Within r2SCAN meta-GGA, rhombohedral Ga2Au2Ni3 in R-3m, rhombohedral is found to have a θ_D from the mean sound velocity of 250.3 K.

Mo3S4Se2 in Cm (+1.5% biaxial strain in the (001) plane) was studied in r²SCAN+D3(BJ), where its V/N equals 19.0 Å^3/atom.

In experiments on CO2 (Pa-3) at ambient pressure, the volume is 14.82 Å³/atom (150 K, diffraction). tetragonal carbon dioxide (CO2) in P42/mnm, tetragonal (at 1 GPa) was studied in DFT-LDA, where its V/N equals 11.2 Å^3/atom.

Within AM05, trigonal CsGeO6Br in P312, trigonal is found to have a theoretical min. direct gap of 1.381 eV.

tetragonal TaAsSe in P4/nmm, tetragonal was studied in r2SCAN meta-GGA, where its theoretical band gap E_g equals 0.00 eV.

Within DFT (PBEsol), trigonal Cd3Pb3SSe5 in P3m1, trigonal is found to have a formation energy of -0.42 eV/atom.

cubic Co7Mn in Fm-3m, cubic (+2% biaxial strain in the (001) plane) was studied in SevenNet-l3i5 (machine-learned potential), where its V/N equals 10.5 Å^3/atom.

Pb4H8N2S2 in C2/c was studied in r²SCAN+rVV10+SOC, where its hole effective mass (harmonic mean over directions) equals 0.706 m_e.

rhombohedral Cu3Se2 in R32, rhombohedral (+3.6% biaxial strain in the (0001) plane) was studied in HSE06 hybrid DFT, where its theoretical band gap E_g equals 0.00 eV.

Ta4NbGa3 in I4/mmm was studied in MACE-MPA-0 (machine-learned potential) (remark: without LO-TO splitting), where its ω_max(Γ) equals 170 cm^-1.

Within HSE06+D3, C4Cl4S3 in P-1 (at 2 GPa) is found to have a theoretical min. direct gap of 3.147 eV and a hole effective mass (harmonic mean over directions) of 3.432 m_e.

Within revTPSS, rhombohedral InCd2SbO6 in R3, rhombohedral is found to have an electron effective mass of 0.15 m_e.